Simulation summary

compound & space group & method & cell volume per atom [Å3/atom] & expt. \\
\hline
In2Pt2O7 & Fd-3m & r²SCAN+U & 11.3 & - \\
Ru6Sr2NaKAs6 & P4mm & r²SCAN+rVV10 & 20.2 & - \\
CsGaH3 & P-3m1 & r²SCAN & 21.7 & - \\
Si15As16P2S15 & P1 & rev-vdW-DF2 & 22.9 & - \\
Mn2SiO4 & Pnma & r²SCAN+U & 11.6 & volume 11.62 Å³/atom (diffraction) \\
PbMo3S6 & P-6m2 & r²SCAN+rVV10 & 19.6 & - \\
AlZnBO4 & Pnma & r²SCAN & 8.8 & - \\
CaGa4O2H2S4 & P-3m1 & HSE06+D3 & 17.2 & - \\